Simulation summary

According to MACE-MPA-0 (machine-learned potential), the (111) surface of L12 Ni3Fe in Pm-3m (8.2 Å film) has a surface energy per unit area of 2.30 J/m^2.
At the GGA-PBEsol level, the (001) MoCrSiGe surface in P21, no. 4 (film thickness 9.7 Å) shows a magnetic moment per atom of 0.32 μB per atom.
At the TPSS level, the (001) orthorhombic SrZrO3 surface in Pnma, no. 62 (film thickness 8.6 Å) (remark: doubtful: it includes the strain energy of another functional's geometry) shows a surface energy per unit area of 1.16 J/m^2.
As measured, bulk KO3Cl (P21/m) has a band gap of 8.0 eV (reflection and photoemission yield spectra). At the DFT-LDA level, the (010) surface of monoclinic KO3Cl in P21/m (16.8 Å film) shows a calculated minimum direct band gap of 5.113 eV.
According to DFT-LDA, a substitutional Ti impurity at the Bi site (TiBi) in matlockite-type BiOI (on 1 of 8 sublattice sites) has a substitutional energy of -2.72 eV.
Experimentally, SiO2 (phase not stated) has a mean surface energy of 0.2577 J/m² (powder, filler surface in air, sum of dispersion and polar components, gravimetric wetting measurement). According to GGA-PBEsol, the (100) facet of low cristobalite (SiO2) (film thickness 10.1 Å) has a surface energy per unit area of 2.04 J/m^2.
At the r2SCAN+D3(BJ) level, a two-dimensional crystal of InGaS2 in R3m, no. 160 (N = 3 layers) shows a cleavage energy of 0.29 J/m^2.
At the revPBE level, the (010) surface of HfTiSi2 in P21/m (3.7 Å film) shows an electron work function of 4.05 eV.
At the GGA-PBEsol level, the (100) PtPdGeSi surface in Pmn21, no. 31 (film thickness 3.6 Å) shows an electron work function of 4.86 eV.
At the GGA-PBE level, Mn2Fe5Co in C2/m, no. 12 shows an average DOS within approximately ±0.4 eV of the Fermi level of 1.138 states/eV per atom, a spin polarisation near the Fermi level of 37.18 % and a largest atomic spin magnetic moment of 2.299 Bohr magnetons.
According to GGA-PBEsol, Fe3PtNi2 in C2/m, no. 12 has a magnetic moment per atom of 1.59 μB per atom.
In the lab, GeTe (R3m) shows an electron affinity of 4.2 eV (2e+20 carriers per cm³, from Al-Al2O3-GeTe junction, tunnelling). According to r²SCAN, the (11-20) surface of α-GeTe in R3m (16.9 Å film) has an electron affinity (EA) of 4.10 eV.
At the GGA-PBEsol level, the (101) Zr2Si surface in I4/mcm, no. 140 (film thickness 4.1 Å) shows a ⟨d_NN⟩ of 2.679 angstrom, a slab thickness between the outermost nuclei of 2.579 angstrom and a min. internuclear distance of 2.561 angstrom.
According to GGA-PBEsol, Cd3HgSTe3 in R3m, no. 160 has an arithmetic mean of the Voigt and Reuss shear moduli of 14.14 GPa, a VRH Young's modulus of 38.29 GPa, an elastic tensor component C11 of 69.20 GPa, an elastic tensor component C12 of 37.18 GPa, an elastic tensor component C13 of 29.52 GPa and an elastic tensor component C33 of 63.56 GPa.
At the GGA-PBE level, the (11-20) TiSiC2 surface in P63mc, no. 186 (film thickness 8.1 Å) shows a VBM depth below vacuum of 4.23 eV.
At the r²SCAN level, MgZn4CdO6 in P3m1, no. 156 (remark: doubtful: it includes the strain energy of another functional's geometry) shows a MgZn5O6–MgCd5O6 mixing energy (P3m1 endmembers as reference) of 19.80 meV atom⁻¹.